First-principles data

Formula, Space group, Case, observed, Method, Remark, Result
Pb3CdTe4, Cmmm, -, -, HSE06 hybrid DFT, doubtful: the gap is so narrow that the bands may be crossed or inverted, theoretical smallest direct gap 1.014 eV
Na2MnGeS4, I-4, -, -, r2SCAN meta-GGA, -, theoretical band gap 2.10 eV
FeCo3B2, Fmm2, -, -, r2SCAN meta-GGA, -, mean distance from Co to its 15 nearest neighbours 2.464 Å
Co4P4SeS3, R3, -, -, HSE06 hybrid DFT, -, theoretical band gap 1.94 eV
Sr2NiCuAs2, P-6m2, on the lattice of Sr2NiCuP2, -, AM05, -, density of states within about 0.2 eV of the Fermi level 0.343 states/eV per atom
Cu2CdSiSeTe3, Cm, -, -, HSE06 hybrid DFT, -, electron effective mass 0.12 electron masses
V6IrAl, Pm-3, -, -, DFT (PBEsol), -, bulk modulus 216 GPa
SnGeSe4, C2, -3% uniaxial strain along [100], -, HSE06 hybrid DFT, -, lattice constant c 10.09 Å; density 4.602 g/cm³; mean distance to the nearest neighbour 2.393 Å; shortest distance from Ge to its first shell of neighbours 2.362 Å; longest distance from Ge to its first shell of neighbours 2.363 Å; mean transverse strain 0.691 %
ScMgAlO4, R3m, -, -, r2SCAN meta-GGA, -, formation energy -3.38 eV per atom
Li2CdI4, Cmmm, -, -, DFT (PBEsol), without LO-TO splitting, highest zone-center phonon 270 cm⁻¹
TiTaW2Mo4, P4/mmm, -, -, EAM (force field), -, volume 16.2 Å³ per atom
fluorite CaF2, -, started as fluorite, "highest zone-centre phonon 323 cm⁻¹ (fluorite, single crystal, 300 K, Raman spectroscopy)", PET-OMAD-S (machine-learned potential), without LO-TO splitting, highest zone-center phonon 317 cm⁻¹